Simulation summary

B2AlP2As (space group P3m1), (11-20) surface, 3.5 Å film; HSE; theoretical bandgap 2.23 eV
beta-Sn3N4 (space group P63/m); PET-OMat-S (machine-learned potential); c44 20.22 GPa; isotropic Poisson ratio (VRH) 0.376; Vickers hardness H_V from an empirical formula 4.481 GPa; polycrystalline longitudinal sound velocity 5.113 km/s; polycrystalline transverse sound velocity 2.281 km/s; elastic Debye temperature θ_D 297.2 K; vs expt.: Sn3N4 (Fd-3m): Vickers hardness = 11 GPa (load 1 N)
TiCoCuAl(110) surface (space group #99), 7.9 Å film; GGA-PBE (remark: doubtful: it includes the strain energy of another functional's geometry); surface energy per unit area 1.60 J/m2
GaAl5Sb6 (space group #25); PET-MAD-S 1.6 (machine-learned potential); ΔH_f -0.26 eV atom⁻¹
Hf2TiMoC4 (space group C2/m), (010) surface, 4.7 Å film; GGA-PBEsol; surface energy per unit area 3.59 J/m2
Hf2ZrTiO8 (space group #6); GGA-PBEsol; theoretical widest gap in the density of states around E_F 3.033 eV; theoretical HOMO-LUMO gap 3.033 eV
monoclinic As2Te3(100) surface, 20.9 Å film; BLYP; theoretical bandgap 0.57 eV; vs expt.: bulk As2Te3 (C2/m): band gap = 1.0 eV (298 K)
LaCuSi (space group P63/mmc), As substituting for Si, 1 in 8; GGA-PBE (remark: doubtful: it includes the strain energy of another functional's geometry); energy of substitution -1.23 eV
orthorhombic CaMnO3; r²SCAN (remark: not the ground state); largest local spin magnetic moment μ_spin 2.803 μ_B; vs expt.: ordered moment = 2.6 μB (perovskite, for Mn, neutron diffraction)
CoCuGe2 (space group Pmn21); GGA-PBEsol; cell length a 3.476 Å; cell parameter along the b axis 5.337 Å; c 5.808 Å; crystal density 8.252 g cm⁻³; average nearest-neighbor distance 2.344 Å; shortest interatomic distance 2.325 Å
Ge2Si2C (space group #160), gallium dopant on a silicon site (GaSi) (site 1 of 4), 25% Ga; GGA-PBEsol; cell length a 3.553 Å; c 46.55 Å; mean dopant–nearest-neighbour distance 1.991 Å; volumetric strain based on volume per atom 0.206 %
CoPtGeSi (space group P21), (001) surface, 5.5 Å film; GGA-PBE (remark: doubtful: it includes the strain energy of another functional's geometry); surface energy per unit area 1.04 J/m2
thortveitite (Sc2Si2O7) (space group #12); MACE-MPA-0 (machine-learned potential); VRH shear modulus G 71.46 GPa; Young's modulus (Voigt–Reuss–Hill average) 186.1 GPa; isotropic Poisson ratio (VRH) 0.302; polycrystalline longitudinal sound velocity 8.764 km/s; polycrystalline transverse sound velocity 4.666 km/s; elastic Debye temperature θ_D 680.4 K; vs expt.: Young's modulus = 229 GPa (beta (type C), ceramic, 300 K, nanoindentation)
HfZr3 (space group #44); PET-OMAD-S (machine-learned potential); ΔH_f 0.00 eV atom⁻¹
HfZrTiN3 (space group #156), neutral vacant titanium site (VTi), 24-atom cell, from the pure elements; PET-MAD-S 1.6 (machine-learned potential); ΔE_f 2.89 eV
orthorhombic WP2(010) surface, 11.2 Å film; LDA; work function φ 5.12 eV